We ran PBE+D3(BJ) on ordered WS₀.₂₅Se₁.₇₅ (Pm, monoclinic) ((001) in-plane biaxial strain of -0.5%) and found that its longest distance from W to its first shell of neighbours is 2.540 Å and its strain normal to the (001) plane is 0.195 %. We ran DFT (LDA) on sulphur (P3₁21, trigonal) and found that its volume is 20.8 Å³ per atom. In the lab, S (Fddd) shows a volume of 26.15 Å³/atom (293 K, diffraction). When ordered MgSn₀.₅Si₀.₅O₃ (R3, rhombohedral) (in the unit cell of Mg₂GeSiO₆) is calculated with MACE-MPA-0 (machine-learned potential) (remark: without LO-TO splitting), the highest zone-center phonon is 744 cm⁻¹. When rutile GeO2 (P42/mnm) is calculated with DFT-r2SCAN (remark: without LO-TO splitting), the highest zone-center phonon is 853 cm⁻¹. As measured, it has a highest zone-centre phonon of 870 cm⁻¹ (rutile, single crystal, nonpolarized backscattering Raman).